Ti₄CuAl (#123), +1.5% biaxial strain in the (110) plane / PBEsol / volume: 15.7 Å³/atom
B2 TiIr, at 12 GPa / r²SCAN+rVV10 / volume: 14.2 Å³/atom; vs experimental value: TiIr (P4/mmm) at ambient pressure: volume = 14.74 Å³/atom (diffraction)
Mo₂CrMn₃ (#166) / HSE12s / volume: 12.0 Å³/atom
CoNi₂PdGe₄ (#6) / PET-OMat-S (machine-learned potential) / volume: 14.3 Å³/atom
CaCu2Sn2 (Cmcm) / r²SCAN / volume: 21.4 Å³/atom
Sc₂CoAl (#123) / MACE-MPA-0 (machine-learned potential) / volume: 17.2 Å³/atom
CaY₂Au₂AgIn₃ (#38) / PET-MAD-S 1.6 (machine-learned potential) / volume: 23.1 Å³/atom
Ga₂Te₅ (#87) / r²SCAN / volume: 32.7 Å³/atom
Au₆In₅Bi (#155) / PBEsol / volume: 22.4 Å³/atom
Y₃GaO₆ (#36) / PET-MAD-S 1.6+D3(BJ) (machine-learned potential) / volume: 13.2 Å³/atom
Mg2CdY3Cu3 (Amm2), -0.75% biaxial strain in the (001) plane / HISS / volume: 21.4 Å³/atom
W8Pt (I4/mmm) / PBEsol / volume: 15.7 Å³/atom
Fe₆InSi (#187) / PET-OMat-S (machine-learned potential) / volume: 12.6 Å³/atom
Si2Ge (P63/mmc) / PBEsol / volume: 15.9 Å³/atom
TiBr₂I₂ (#65) / r²SCAN+D3(BJ) / volume: 32.3 Å³/atom
Mo3Te4 (R-3) / PBEsol / volume: 24.7 Å³/atom; vs experimental value: volume = 24.94 Å³/atom (293 K, diffraction)
Ru3CoNiAl5 (P4mm) / PBEsol / volume: 12.6 Å³/atom
KScBi₂O₆ (#146), R3 order with 25% unlike pairs / HSE06 / volume: 14.3 Å³/atom
HfSe₃ (#11), -3% biaxial strain in the (001) plane / LDA / volume: 20.7 Å³/atom
ordered Hf₀.₅Zr₀.₅Pt₆In (#139) / r²SCAN / volume: 16.2 Å³/atom
cubic perovskite LaAlO₃ / PBEsol+D3 / volume: 10.7 Å³/atom; vs experimental value: volume = 11.11 Å³/atom (diffraction)
TaGa₂O₄ (#74) / PBEsol / volume: 13.8 Å³/atom
Fe₂PtAl₃ (#123), +1% uniaxial strain along [100] / PET-OMat-S (machine-learned potential) / volume: 12.7 Å³/atom
B₅AlP₅As (#156), -3% uniaxial strain along [11-20] / GFN1-xTB (tight binding) / volume: 13.3 Å³/atom
Si₃NbO₈ (#65) / LDA / volume: 8.5 Å³/atom
Cu₂Au₃Sn (#65) / r²SCAN / volume: 16.5 Å³/atom
SrGe₂Sb₂ (#166) / mBEEF / volume: 28.0 Å³/atom
C (#166), -1% uniaxial strain along [0001] / vdW-DF3-opt1 / volume: 8.8 Å³/atom; vs experimental value: unstrained C (Fd-3m): volume = 5.67 Å³/atom (293 K, diffraction)
Sr2CuSO6 (I4/m) / MACE-MPA-0 (machine-learned potential) (remark: doubtful: it relaxed to a cell whose proportions differ from the given one's by over 8%) / volume: 11.2 Å³/atom
scheelite-type BaWO₄, -1.2% uniaxial strain along [001] / r²SCAN / volume: 16.8 Å³/atom
KCdFBrCl (#6), Pm order with 43% unlike pairs / r²SCAN / volume: 27.2 Å³/atom
Sc₂IrCu (#225) / HISS / volume: 16.8 Å³/atom